First-principles data

- tetragonal Cu₂Ca₃O₄Cl₂ in I4/mmm: PW91 (remark: doubtful) density of electronic states g(E) within roughly 0.4 eV on either side of the Fermi level 0.147 states/eV per atom
- rhombohedral MoTiLi₂O₆ in R3, +3% biaxial strain in the (11-20) plane: PBEsol theoretical minimum direct band gap 2.771 eV
- Cs2Zn3N2Te in P6/mmm: PBE+D3(BJ) effective mass of electrons 0.21 m0
- hexagonal TaGe in P6₃/mmc: r2SCAN density of electronic states g(E) within roughly 0.2 eV on either side of the Fermi level 0.814 states/eV per atom
- tetragonal Sr₂MgTeO₆ in P4/mmm, at 6 GPa: r2SCAN dilatation ΔV/V -4.616 %
- zinc-blende gallium(III) phosphide: LDA ε∞ (isotropic average) 10.89, n_avg (long-wavelength limit, mean over directions) 3.300, Δn (ne − no) 0.000 [experiment: electronic permittivity = 9.11 (zincblende, 300 K, derived from refractive index data), refractive index = 3.37 (sphalerite)]
- cubic perovskite BTO: PBEsol (remark: without LO-TO splitting) highest-frequency Γ mode without LO–TO splitting 464 cm⁻¹ [experiment: BaTiO3 (P4mm): highest zone-centre phonon = 515 cm⁻¹ (single crystal, Raman)]
- orthorhombic Ta₂NbSi₆ in C222: BLYP (remark: doubtful: it includes the strain energy of another functional's geometry) formation energy from the elements -0.2 eV atom⁻¹
- orthorhombic AlIn₂N₃ in Cmc2₁, -1.6% biaxial strain in the (100) plane: HSE06 theoretical bandgap 2.0 eV
- 4H-silicon carbide in P6₃mc, started as P63mc: r2SCAN atomic volume 10 Å^3/atom [experiment: SiC (R3m): volume = 10.36 Å³/atom (diffraction)]
- rutile nickel(II) fluoride in P4₂/mnm: r2SCAN theoretical minimum direct band gap 3.044 eV [experiment: band gap = 9.0 eV]
- trigonal Tl₉ScLa₂ in P3̄m1: PBEsol density of electronic states g(E) within roughly 0.4 eV on either side of the Fermi level 0.522 states/eV per atom
- cassiterite (stannic oxide), +2.4% shear strain between [100] and [001]: AM05 lowest zone-center optical phonon frequency (negative if imaginary) 50.99 cm⁻¹
- Pb2MoWO8 in I-4, -3% uniaxial strain along [110], other dimensions held: PBE (remark: doubtful) effective mass of electrons 1.27 m0
- orthorhombic Ga₂AlN₃ in Cmc2₁: PBEsol longest N bond length in the first coordination shell 1.955 Å
- hexagonal silicon dioxide (SiO₂) in P6₂22, +1% uniaxial strain along [0001]: CHGNet 0.3.0 (machine-learned potential) (remark: without LO-TO splitting) highest-frequency Γ mode without LO–TO splitting 1131 cm⁻¹ [experiment: unstrained SiO2 (P42/mnm): highest zone-centre phonon = 966.2 cm⁻¹ (Raman)]
- MgHgS2 in R3m: PET-MAD-S 1.6 (machine-learned potential) G_VRH 16.20 GPa, E_Hill 44.32 GPa, C11 83.35 GPa, C12 46.37 GPa, C13 39.27 GPa, C33 87.02 GPa
- rock-salt scandium mononitride in Fm3̄m, +2% biaxial strain in the (001) plane: revTPSS lowest zone-center optical phonon frequency (negative if imaginary) 260.9 cm⁻¹
- tetragonal GeSi₇ in I4̄2m, -1% biaxial strain in the (001) plane: SevenNet-0 (machine-learned potential) total energy per atom referenced to zero strain 1.917 meV/atom, average in-plane stress (tensile positive) -1.468 GPa
- orthorhombic NiZrGe₂Si₂ in F222: LDA (remark: doubtful: it includes the strain energy of another functional's geometry) formation energy from the elements -0.2 eV atom⁻¹
- orthorhombic Au₂SiP₂ in Cmcm, at 1.5 GPa: PBE density of electronic states g(E) within roughly 0.2 eV on either side of the Fermi level 0.331 states/eV per atom
- orthorhombic TiHf₃N₂ in Amm2: MACE-MPA-0 (machine-learned potential) (remark: without LO-TO splitting) highest-frequency Γ mode without LO–TO splitting 522 cm⁻¹
- orthorhombic HfZr₃O₈ in Amm2, -3% uniaxial strain along [100]: SevenNet-0 (machine-learned potential) atomic volume 12 Å^3/atom
- cubic LuCaNa₃Se₄ in P4̄3m: rSCAN (remark: doubtful: it includes the strain energy of another functional's geometry) formation energy from the elements -1.4 eV atom⁻¹